Calculated properties

- L10 NiPt: mBEEF magnetic moment 0.6 μB per atom; vs experiment: NiPt (disordered, Fm-3m): saturation moment per atom 0.25 μB (disordered, vibrating sample magnetometer)
- Cr4CoRh (Pmma), 2 + 2 superlattice: r2SCAN meta-GGA (remark: doubtful: the cells may be in different spin or electronic states, so their differences needn't come from the stated change) magnetic moment 0.2 μB per atom
- Ti<sub>2</sub>AgAu (Pmm2), SL with (m, n) = (3, 3): DFT-LDA (remark: doubtful: the result may owe much to the strain of another method's geometry) magnetic moment 0.3 μB per atom
- VSnO<sub>4</sub> (Cmmm), SL with (m, n) = (1, 1): PBE0-1/3 magnetic moment 0.2 μB per atom
- LiSmTeSe (R3m), SL with (m, n) = (1, 1): DFT (PBEsol) magnetic moment 1.3 μB per atom
- Fe<sub>2</sub>Co<sub>2</sub>PtNi (P6mm), SL with (m, n) = (1, 1): r2SCAN meta-GGA magnetic moment 1.8 μB per atom
- TmCd<sub>3</sub> (Pm-3m): LDA+U magnetic moment 0.3 μB per atom
- CoCuF<sub>4</sub> (Cmmm), SL with (m, n) = (1, 1): TPSS magnetic moment 0.7 μB per atom
- full-Heusler VRu<sub>2</sub>Si: DFT (PBEsol) (remark: not the ground state) magnetic moment 0.2 μB per atom
- GdTaO4 (P2/c): PBEsol+SOC magnetic moment 1.2 μB per atom; vs experiment: GdTaO4 (C2/c): saturation moment per atom 1.147 μB (powder, saturating magnetisation at 2 K and 9 T)
- 1T-manganese diselenide (P-3m1): HSEsol magnetic moment 1.0 μB per atom; vs experiment: MnSe2 (P-3m1): saturation moment per atom 1.3 μB (monolayer, film, approximate, MBE-grown on GaSe-seeded GaAs)
- PtNi<sub>3</sub> (P6<sub>3</sub>/mmc): TASK magnetic moment 0.7 μB per atom; vs experiment: Ni0.75Pt0.25 (alloy): saturation moment per atom 0.44 μB
- SnMoO<sub>4</sub> (I4<sub>1</sub>md): r2SCAN meta-GGA magnetic moment 0.3 μB per atom
- TaNbFe<sub>2</sub>Ni<sub>4</sub> (P4/mmm), SL with (m, n) = (1, 1): DFT (PBEsol) magnetic moment 0.2 μB per atom
- CrFeCoRu (I-4m2), SL with (m, n) = (1, 1): DFT-LDA magnetic moment 0.1 μB per atom
- Au<sub>2</sub>Ti (Cmcm): mBEEF magnetic moment 0.4 μB per atom
- InCrFCl2 (P4/mmm): HSE06 hybrid DFT magnetic moment 0.8 μB per atom
- Co<sub>2</sub>NiPtCu<sub>6</sub> (Pm): DFT (PBEsol) magnetic moment 0.3 μB per atom
- Fe<sub>3</sub>CoPt<sub>2</sub> (P2/m): vdW-DF2 magnetic moment 1.7 μB per atom
- NaCuMnTeSe (P3m1), 2 + 2 superlattice: r2SCAN meta-GGA magnetic moment 1.0 μB per atom
- CaCe<sub>3</sub>S<sub>4</sub> (Cmmm): TM magnetic moment 0.4 μB per atom
- CoNiGa2 (P4/mmm), 3 + 3 superlattice: DFT-LDA magnetic moment 0.0 μB per atom
- LaCoSiP (P4/nmm): HSE06 hybrid DFT (remark: doubtful: the cells may be in different spin or electronic states, so their differences needn't come from the stated change) magnetic moment 0.1 μB per atom
- Sr2FeRuO6 (Fm-3m): PBEsol+SOC magnetic moment 0.4 μB per atom